DFT results

At the SevenNet-l3i5+D3(BJ) (machine-learned potential) level, trigonal tellurium (P3₁21) (+1.5% (0001) biaxial strain) (remark: without LO-TO splitting) shows a maximum zone-center phonon frequency (no LO-TO splitting) of 101 cm-1. Experiment gives unstrained Te (trigonal, P3121) a highest zone-centre phonon of 140 cm⁻¹ (300 K, Raman scattering). According to GGA-PBEsol, NbMnCoAl (F4̄3m) has a G_Hill of 117.8 GPa, a Young's modulus (Voigt–Reuss–Hill average) of 299.9 GPa, an elastic tensor component C11 of 379.5 GPa, an elastic tensor component C12 of 140.1 GPa and an elastic tensor component C44 of 116.5 GPa. According to PET-MAD-S 1.6 (machine-learned potential), TiPt₃Si₃Ge (Pm) (+2% [010] uniaxial strain) has a volume per atom of 15.7 Å^3/atom. According to r²SCAN, ScNbSe2Te2 (P-6m2) has a N(E) within ~0.2 eV of EF of 0.968 states/eV per atom. At the revPBE+D3(BJ) level, SnGeSi2O8 (Pmmm) (+1% uniaxial strain along [010]) shows an electron effective mass of 0.28 m0. According to GFN1-xTB (tight binding), zinc-blende SiGe has a volume per atom of 23.1 Å^3/atom. At the DFT-LDA level, Cd₄S₃Te (P3m1) (-2.4% (0001) biaxial strain) shows a volume per atom of 25.1 Å^3/atom. According to MACE-MPA-0 (machine-learned potential), Hf2Zr2NbO10 (R-3m) has a lowest optical phonon frequency at Γ (imaginary shown as negative) of 69.42 cm-1. According to PET-MAD-S 1.6+D3(BJ) (machine-learned potential), Sn2SSe3 (P-3m1) (P-3m1 order with 12% unlike pairs) has a ΔHf of -0.47 eV/atom. At the PET-OMat-S (machine-learned potential) level, Li₄CuAsF₃ (P6/mmm) (+2.25% [0001] uniaxial strain) shows a total energy per atom referenced to zero strain of 1.684 meV atom⁻¹ and a uniaxial tensile stress (negative in compression) of 1.775 GPa. According to r2SCAN+rVV10, HfMoTe₄ (Pmn2₁) has a N(E) within ~0.4 eV of EF of 0.494 states/eV per atom. According to SevenNet-0 (machine-learned potential), ScGaAl₂O₆ (R3) has an elastic tensor component C44 of 89.48 GPa, an isotropic Poisson ratio (VRH) of 0.300, a polycrystalline longitudinal sound velocity of 8.614 km/s, a transverse elastic wave velocity in the polycrystal of 4.605 km/s and a Debye temperature from elastic constants of 714.7 K. According to r²SCAN, Ir₅PdGe₂Si (Amm2) (remark: doubtful: it includes the strain energy of another functional's geometry) has a ΔHf of -0.19 eV/atom. According to r2SCAN+rVV10, CuGaO₂ (copper gallium oxide) (Cmc2₁) has a N(E) within ~0.2 eV of EF of 0.357 states/eV per atom. According to GW (G0W0 from PBEsol), sphalerite-type cadmium selenide has a calculated band gap of 1.22 eV. Measurements on CdSe (F-43m) find a band gap of 1.7 eV (zincblende, 300 K). At the r²SCAN level, ScCdInO₄ (R3m) (at 2.5 GPa) shows a volume per atom of 13.5 Å^3/atom.